compound; space group; system; theory; remark; volume [Å³ per atom]; experiment
HfZrMoAu; P4mm; -; TPSS; -; 18.8; -
germanium ditelluride (GeTe2); Pbcn, no. 60; -; HISS; -; 30.8; -
MnBa2TeO6; Fm-3m, no. 225; ε_biax = +0.75% in the (001) plane; HSE06 hybrid DFT; not the ground state; 14.0; unstrained MnBa2TeO6 (Fm-3m): volume = 13.84 Å³/atom (100 K, diffraction)
A15 Nb3Ge; Pm-3n; -; DFT-LDA; -; 16.2; volume = 17.25 Å³/atom (diffraction)
Cu4W; I4/mmm, no. 139; -; DFT (PBEsol); -; 12.3; -
Si3C; Pmn21; -1.5% biaxial strain in the (100) plane; DFT (PBEsol); -; 14.3; -
AlPdTi; P63/mmc, no. 194; ε_biax = +1% in the (0001) plane; DFT (PBEsol); -; 15.1; -
In4Cu2Ni; R-3m, no. 166; -; r2SCAN+rVV10; -; 18.9; -
AlNaS2; I-4m2, no. 119; -; revTPSS; -; 20.4; -
CrBi2CuO6; C2/m, no. 12; -; SOGGA; doubtful; 11.8; -
TiBaLi2O4; I-42m, no. 121; ε_[001] = +1.5%, uniaxial; r2SCAN meta-GGA; -; 13.4; -
Fe3Ge; Fm-3m, no. 225; ε_[111] = -1.2%, uniaxial; r2SCAN meta-GGA; -; 11.8; unstrained Fe3Ge (P63/mmc): volume = 12.21 Å³/atom (diffraction)